Computed values

| Formula | Symmetry | Case | Theory | Remark | Result | experiment |
|---|---|---|---|---|---|---|
| Cu2ZnSiS2Se2 | Fmm2 | - | HSE06 | - | theoretical direct gap E_g,dir 1.967 eV | - |
| ZrVLi | P4/nmm | at 2.5 GPa | PBEsol | without LO-TO splitting | highest optical phonon frequency at Γ 376 1/cm | - |
| cubic AuNbTaHf | #216 | - | HSE06 | - | lowest q = 0 optical phonon frequency ν_opt (minus sign if imaginary) 120.4 1/cm | - |
| rhombohedral AuAg3S2 | #166 | - | PET-OMat-S (machine-learned potential) | - | cell volume per atom 26.4 Å^3/atom | AuAg3S2 (P4132): volume 19.13 Å³/atom (diffraction) |
| ZrRuIrSi2 | I-4m2 | - | SevenNet-0 (machine-learned potential) | - | lowest q = 0 optical phonon frequency ν_opt (minus sign if imaginary) 69.28 1/cm | - |
| monoclinic SnAg4Sb | #12 | - | PET-OMAD-S (machine-learned potential) | - | lowest q = 0 optical phonon frequency ν_opt (minus sign if imaginary) 24.08 1/cm | - |
| monoclinic Ga2AlPO7 | #8 | - | BLYP | doubtful: it includes the strain energy of another functional's geometry | mixing energy relative to Al3PO7 and Ga3PO7 in the R3m structure 2.326 meV per atom | - |
| Li3TaSe3S | Cm | - | N12 | - | ΔH_f -0.92 eV per atom | - |
| tetragonal SnInLa2 | #123 | - | r2SCAN | without LO-TO splitting | highest optical phonon frequency at Γ 127 1/cm | - |
| Ca3GaO | Pm-3m | -0.8% biaxial strain in the (001) plane | r2SCAN | - | density of states N(E) averaged over approximately E_F ± 0.2 eV 0.653 states/eV per atom | - |
| tetragonal MnGa2Se4 (manganese selenogallate) | #82 | biaxially strained by -1.2% in the (001) plane | v2-sregTM | - | maximum atom-resolved spin moment 4.302 μ_B | unstrained MnGa2Se4 (I-4): ordered moment 4.8 μB (for Mn, neutron powder diffraction at 4.2 and 3 K) |
| orthorhombic Cu2BaSi2N | #69 | - | PET-OMAD-S (machine-learned potential) | - | Γ-point frequency of the computational cell's topmost phonon branch 980.3 1/cm | - |